r2SCAN run on cesium rhodium palladium arsenide (CsRhPd4As3) (space group Cmcm, orthorhombic) finished: volume = 19.3 Å³ per atom
HSE06 run on alpha-AgVO3 (space group C2/c) finished: calculated least direct gap = 3.36 eV
r2SCAN run on AcMgTl2 (space group Fm-3m) finished: density = 9.23 g/cm³, energy above competing phases = 59 meV/atom, cohesive energy = 2.69 eV/atom, states at Fermi level = 0.47 per eV per atom
PBE run on BaBi2F8 (space group I222) finished: formation energy = -2.80 eV per atom
an optimally tuned hybrid (PBE-based, with a spin-orbit correction) run on potassium lanthanum selenide (KLaSe2) (space group R-3m, rhombohedral) finished: calculated excess of the least direct gap over the band gap, by the optimally tuned hybrid = 0.46 eV
r2SCAN run on ruthenium aluminum boride (Ru4Al3B2) (space group P4/mmm, tetragonal) finished: formation energy = -0.64 eV per atom
r2SCAN run on Sb2O5 (space group Cc, monoclinic) finished: volume = 16.4 Å³ per atom [observed: Sb2O5 (C2/c): volume 11.37 Å³/atom (diffraction)]
r²SCAN+D4 run on C5H2N3Cl (space group Cm, monoclinic) finished: net magnetic moment = 0.00 μB per atom
r2SCAN run on CaCuSF (space group P4/nmm, tetragonal) finished: density = 4.28 g/cm³, energy above competing phases = 3 meV/atom, cohesive energy = 4.74 eV/atom
r2SCAN run on CrSiP2N6 (space group C2/c, monoclinic) finished: largest atomic moment = 2.19 μB, magnetisation = 0.00 T, lead of parallel spins over the best other order = -12 meV per magnetic atom
r2SCAN run on topaz (Al2SiO4F2) finished: electronic permittivity by r2SCAN = 2.58
r²SCAN+rVV10 run on Cs2TeI6 (space group Fm-3m, cubic) finished: density = 4.81 g/cm³, cohesive energy = 2.37 eV/atom [observed: density 4.7 g/cm³ (cubic)]
r2SCAN run on BiCdO2Cl (space group P21/m, monoclinic) finished: bulk modulus = 41 GPa
r2SCAN run on Co2NiCu2 (space group R-3m) finished: largest atomic moment = 1.95 μB, magnetisation = 0.00 T, size of the spin polarisation at Fermi level = 0.0 %, lead of parallel spins over the best other order = -8 meV per magnetic atom
r2SCAN run on Ca2Ag3Al14 (space group R3m) finished: formation energy = -0.10 eV per atom
r²SCAN+rVV10 run on lead bromide (PbBr2) (space group P-3m1, trigonal) finished: volume = 35.1 Å³ per atom [observed: PbBr2 (Pnma): volume 30.34 Å³/atom (diffraction)]
r2SCAN run on cerium iron silicide (CeFe3Si2) (space group P6/mmm, hexagonal) finished: largest atomic moment = 2.31 μB, magnetisation = 0.00 T, size of the spin polarisation at Fermi level = 0.0 %
r²SCAN+D4 run on H4POBr (space group P1, triclinic) finished: formation energy = -0.50 eV per atom
r2SCAN run on cobalt nickel boride (Co3NiB2) (space group Fmm2, orthorhombic) finished: shear modulus = 133.5 GPa, Young's modulus = 343 GPa
HSE06 run on KNaFeO(PO4) (space group P21/m, monoclinic) finished: formation energy = -2.17 eV per atom
r2SCAN run on bismuth uranium oxide (BiUO4) (space group R-3m, rhombohedral) finished: formation energy = -2.61 eV per atom
r²SCAN+U run on praseodymium molybdenum oxide (PrMoO3) (space group Pnma, orthorhombic) finished: formation energy = -2.88 eV per atom
r2SCAN run on scandium fluoride (ScF3) (space group Pm-3m, cubic) finished: bulk modulus = 99 GPa [observed: bulk modulus 60 GPa (powder, high-pressure diffraction in silicone oil)]
constrained RPA (on r²SCAN's bands without spin) run on vanadium molybdenum oxide (VMoO5) (space group P4/n, tetragonal), bands: r2scan finished: repulsion U in the frontier d bands by constrained RPA = 2.4 eV, ratio U/W of the frontier d bands by constrained RPA = 1.95, ratio of the cost of moving an electron between two ions to its orbitals' spread by hopping = 2.03